DFT results

In experiments on MgZn2O3 (alloy, P63mc), the band gap is 3.99 eV (film, optical transmission). When MgZn2O3 in P3m1 (under uniaxial strain of +2.4% in the [11-20] direction, other dimensions fixed) is calculated with DSH, the calculated minimum direct band gap is 4.353 eV.